Simulation summary

According to DFT (PBE), CoCrO4 (cobalt(II) chromate) (I-4) has a maximum local moment m_max of 2.29 μ_B, a saturation magnetic polarisation Js of 0.27 T, a spin polarization ratio at the Fermi energy (absolute value) of 100 % and an energy advantage of parallel spin alignment over the best alternative arrangement of 8.7 meV per magnetic atom.

According to hybrid DFT (HSE06), BaCrSi2O6 (I4/mmm) has a calculated band gap Eg of 4.2 eV.

At the r2SCAN+rVV10 level, HgSc2S4 (mercury scandium sulfide) (Fd-3m) shows a magnetic moment per atom of 0.0 μ_B/atom.

According to DFT (r2SCAN), BaCrO4 (barium chromate) (I41/a) has a density of 4.48 g/cm3, an energy relative to competing phases of 27 meV atom⁻¹ and a cohesive energy (E_coh) of 5.37 eV/atom. When BaCrO4 (orthorhombic, Pnma) is measured, the density is 4.5 g/cm³ (298 K).

According to DFT (PBE), TiWC2 (R-3m) has a magnetic moment per atom of 0.0 μ_B/atom.

At the r2SCAN+U level, Li2Mg2V3F12 (lithium magnesium vanadium fluoride) (P-31m) shows a density of 3.43 g/cm3 and an energy relative to competing phases of 92 meV atom⁻¹.

According to r2SCAN+U, CaMnIrO6 (calcium manganese iridium oxide) (P312) has a density of 5.77 g/cm3 and an energy relative to competing phases of -14 meV atom⁻¹.

At the HSE06+D3 level, Li3AuO2 (lithium gold oxide) (Ibam) shows a magnetic moment per atom of 0.0 μ_B/atom.

At the r2SCAN+rVV10 level, Na2Mn3O7 (P-1) shows an average volume per atom of 11 Å3/atom. Measurements on it find a volume of 11.43 Å³/atom (diffraction).

At the r2SCAN+rVV10 level, Pb10Si6O21Cl2 (P63/m) shows an average volume per atom of 16 Å3/atom.

According to DFT (r2SCAN), EuCuP (europium copper phosphide) (P63/mmc) has a bulk elastic modulus of 80 GPa.

At the DFT (PBE) level, TiIrAl (P63/mmc) shows an average volume per atom of 15 Å3/atom.

At the DFT (r2SCAN) level, AgAuTe4 (P2/c) shows a density of 7.66 g/cm3, an energy relative to competing phases of -27 meV atom⁻¹ and a cohesive energy (E_coh) of 2.64 eV/atom. Experiment gives it a density of 8.16 g/cm³ (sylvanite, from specific gravity).

According to r2SCAN0, Cs2LiYF6 (cesium lithium yttrium fluoride) (Fm-3m) has a calculated smallest direct band-gap energy Eg,dir of 11.04 eV, a density of 4.69 g/cm3 and an energy relative to competing phases of 38 meV atom⁻¹.

According to r2SCAN+U, BaFeO3 (barium iron oxide) (P-3m1) has a calculated smallest direct band-gap energy Eg,dir of 1.22 eV.

According to DFT (r2SCAN), Na3AuS2 (Ibam) has a density of 4.00 g/cm3, an energy relative to competing phases of 6 meV atom⁻¹ and a cohesive energy (E_coh) of 3.15 eV/atom.